DFT results

Crystal & Symmetry & System & Method & Remark & Maximum zone-center phonon frequency (no LO-TO splitting) [1/cm] & experimental value \\
\hline
RbHI2 & I4/mcm, no. 140 & - & GGA-PBEsol & without LO-TO splitting & 900 & - \\
BeZn4S4Te & R3m, no. 160 & - & r²SCAN & without LO-TO splitting & 593 & - \\
TiRh2In & Fm-3m, no. 225 & - & HSE06 & without LO-TO splitting & 211 & - \\
LuSi & Cmcm & - & r²SCAN & without LO-TO splitting & 361 & - \\
LiBiOSe & P4/nmm & -1.5% biaxial strain in the (001) plane & GGA-PBEsol & without LO-TO splitting & 475 & - \\
CaZn2GaAl & Imm2 & - & MACE-MPA-0 (machine-learned potential) & without LO-TO splitting & 226 & - \\
Ca2Rh3Ni & R-3m, no. 166 & - & HSE06 & without LO-TO splitting & 253 & - \\
Cd2Zn2SSe3 & Amm2, no. 38 & - & HSE06 & without LO-TO splitting & 267 & - \\
tungstenite (tungsten disulphide) & P6_3/mmc, no. 194 & +3.38% shear, axes [11-20] and [0001] & rVV10 & without LO-TO splitting & 419 & unstrained WS2 (P63/mmc): highest zone-centre phonon 438.3 cm⁻¹ (powder, 300 K, infrared reflectance) \\
ScZrTi2P2 & I4mm & - & HSE06 & without LO-TO splitting & 384 & - \\
Cd2Sn2AsSb3 & C2 & - & GAM & without LO-TO splitting & 180 & - \\
TcNiPdSe6 & P312, no. 149 & - & r2SCAN+rVV10 & without LO-TO splitting & 250 & - \\